1. hübnerite (manganese tungstate), (010) face: r2SCAN+U ionization potential 6.04 eV
2. TmAgMo2O8 (201) (P4/nnc, No. 126): r²SCAN surface energy σ 0.49 J/m^2
3. Ba6Mn5O16 (Cmce, No. 64): r2SCAN+rVV10 net magnetic moment μ 0.00 μB/atom
4. Mg2Al2Po5 (C2, No. 5): r²SCAN heat of formation -0.51 eV/atom
5. Bi2OSe2 (P4/nmm, No. 129): the RPA on parting layers (on PBEsol's orbitals, with r2SCAN+D4's spacing and relaxation) exfoliation energy per unit area at the RPA level 34.5 meV/Å²
6. Sc3MgIn (010) (Cmcm, No. 63): r2SCAN+rVV10 surface energy σ 1.29 J/m^2
7. MgGa2GeN4 (Pmn21, No. 31): HSE06 with spin-orbit coupling where it matters, at 300 K conduction-band DOS effective mass from HSE06 0.23 m_e
8. cobalt dioxide (Pnnm, No. 58): r2SCAN+U incompressibility 247 GPa
9. Cu16MnFe7Sn8Se32 (I-42m, No. 121): r²SCAN max. atomic moment 4.24 μB, magnetic polarization J 0.00 T, FM stabilisation energy against the most favourable competing order -20 meV per magnetic atom
10. Y4Pt3 (R-3, No. 148): r²SCAN volume per atom 23.4 Å3/atom
11. barium iron niobate (Fm-3m, No. 225): HSE calculated band gap Eg 3.34 eV
12. CaMg4Fe3P16O48 (P-1): r2SCAN+U volume per atom 12.3 Å3/atom
13. ordered Hf0.5Ti0.5O2 (P-1, No. 2), Se_i: r2SCAN, against HSE06's band edges donor level below the CBM 2.28 eV, acceptor ionization energy ΔEA from the valence band edge 3.42 eV, deepest defect level measured from the nearest band edge 2.30 eV
14. ZrHg (P4/mmm): r²SCAN volume per atom 21.4 Å3/atom; vs measured: volume = 20.65 Å³/atom (diffraction)
15. antifluorite potassium oxide: HSE net magnetic moment μ 0.00 μB/atom
16. AuTi5N4 (R-3m): r2SCAN, with faces that a learned potential relaxed and DFT didn't 5 nm particle formation energy from slabs optimized with a machine learning potential rather than DFT -1.461 eV/atom